Calculations on TaNbMn [Imma] with r2SCAN meta-GGA yield an atomic volume of 16.2 Å³ per atom.

With DFT-LDA, we obtain for Pb3ZnSeTe3 [Amm2] an atomic volume of 30.0 Å³ per atom.

Calculations on In4GaP3Sb2 [R3m] ((11-20) biaxial strain, ε = +1.6%) with r²SCAN+D4 yield an atomic volume of 28.5 Å³ per atom.

Calculations on Ca2ZnGa [Fm-3m] with GGA-PBEsol yield an atomic volume of 23.5 Å³ per atom.

Calculations on Li2BaO2 [P-3m1] with GGA-PBEsol yield an atomic volume of 13.6 Å³ per atom.

With rVV10, we obtain for Hf3PtS3Se5 [P3m1] an atomic volume of 23.7 Å³ per atom.

Calculations on tetragonal TiIr with r²SCAN+rVV10 yield an atomic volume of 14.7 Å³ per atom. In experiments on TiIr (P4/mmm), the volume is 14.74 Å³/atom (diffraction).

With r²SCAN+SOC, we obtain for YAu3Ge [P4mm] an atomic volume of 20.1 Å³ per atom.

Calculations on In7P4As3 [R3m] with GFN1-xTB (tight binding) yield an atomic volume of 27.2 Å³ per atom.

With GGA-PBEsol, we obtain for Sr3SSe2 [Immm] an atomic volume of 28.7 Å³ per atom.

Calculations on L12 TiPd3 [Pm-3m] (+0.75% biaxial strain in the (111) plane) with GGA-PBEsol yield an atomic volume of 14.6 Å³ per atom. Measurements on unstrained TiPd3 (Pm-3m) find a volume of 13.94 Å³/atom (diffraction).

With GGA-PBEsol, we obtain for orthorhombic silver aluminum oxide ([001] axis strained uniaxially by +1.5%) an atomic volume of 12.6 Å³ per atom. In the lab, unstrained AgAlO2 (Pna21) shows a volume of 12.73 Å³/atom (diffraction).

With PET-MAD-S 1.6 (machine-learned potential), we obtain for ZnSiSb2 [Pna21] an atomic volume of 27.5 Å³ per atom.

Calculations on Hf2CoCuGe2 [P3m1] with DFT-LDA yield an atomic volume of 15.0 Å³ per atom.

Calculations on WCu2Al [P4mm] with DFT-LDA yield an atomic volume of 12.7 Å³ per atom.

Calculations on Sn2PtS3Se3 [Cm] ((001) biaxial strain, ε = +1%) with DFT-LDA (remark: doubtful: it relaxed to a cell whose proportions differ from the given one's by over 8%) yield an atomic volume of 21.3 Å³ per atom.

Calculations on MgV2F6 [C2/m] with rVV10 (remark: not the ground state) yield an atomic volume of 12.5 Å³ per atom.

With r2SCAN meta-GGA, we obtain for MgScCuAg3 [R3m] an atomic volume of 17.9 Å³ per atom.

With SevenNet-0 (machine-learned potential), we obtain for lithium metatitanate [Cmmm] an atomic volume of 9.5 Å³ per atom. Measurements on Li2TiO3 (C2/c) find a volume of 8.86 Å³/atom (diffraction).

Calculations on HfPtNiZn [Imm2] with HSE06 hybrid DFT yield an atomic volume of 15.2 Å³ per atom.

Calculations on quicklime [P6_3/mmc] ((0001) biaxial strain, ε = +0.75%) with PET-MAD-S 1.6 (machine-learned potential) yield an atomic volume of 14.0 Å³ per atom. In experiments on unstrained CaO (Fm-3m), the volume is 13.97 Å³/atom (293 K, diffraction).

Calculations on AgCuCdSiTe4 [I-4] with OFR2 yield an atomic volume of 28.9 Å³ per atom.

Calculations on NiCu3 [Cmmm] with EAM (force field) yield an atomic volume of 11.7 Å³ per atom.

Calculations on Ta3In [Pm-3n] with HSE12s yield an atomic volume of 18.6 Å³ per atom.

With HISS, we obtain for GeCu2O4 [Fddd] an atomic volume of 10.6 Å³ per atom.

With HSE06 hybrid DFT, we obtain for K2AlTlTe4 [I-42m] an atomic volume of 34.6 Å³ per atom.

Calculations on LiNbOsPb [F-43m] with SCAN yield an atomic volume of 16.1 Å³ per atom.

With PET-MAD-S 1.6 (machine-learned potential), we obtain for In2Ga2S2TeSe [Pm] (remark: doubtful: it relaxed to a cell whose proportions differ from the given one's by over 8%) an atomic volume of 26.9 Å³ per atom.

Calculations on cesium tellurate [I4/mmm] with GGA-PBEsol (remark: doubtful: it relaxed to a cell whose proportions differ from the given one's by over 8%) yield an atomic volume of 18.1 Å³ per atom.

With GGA-PBEsol, we obtain for Hf6Se5S [P-62m] an atomic volume of 18.3 Å³ per atom.

With r²SCAN+D3(BJ), we obtain for Bi6WO12 [R-3] an atomic volume of 15.2 Å³ per atom.

Calculations on elpasolite Cs2NaYBr6 [Fm-3m] with WC yield an atomic volume of 35.6 Å³ per atom. Experiment gives it a volume of 36.12 Å³/atom (diffraction).